InNaSe2 (space group R-3m, No. 166); r2SCANh; unit cell dimension a: 3.989 Å; c: 20.852 Å [observed: a = 3.972, c = 20.89 Å (CsCl2I type)]
CsLiSO4 (caesium lithium sulphate) (space group Pnma, No. 62); rVV10; unit cell dimension a: 8.565 Å; b: 5.456 Å; c: 9.606 Å [observed: a = 8.82, b = 5.456, c = 9.456 Å (diffraction, on the paper's own axes)]
TaCl4 (space group C2/m); PBEsol; unit cell dimension a: 12.378 Å; c: 8.501 Å; beta: 130.78 deg [observed: a = 11.898, b = 6.775, c = 8.145 Å (diffraction cell quoted from ICSD 402406, on the paper's own axes)]
BLi2Pt3 (space group P4332, No. 212); optB88-vdW; unit cell dimension a: 6.841 Å [observed: a = 6.755 Å]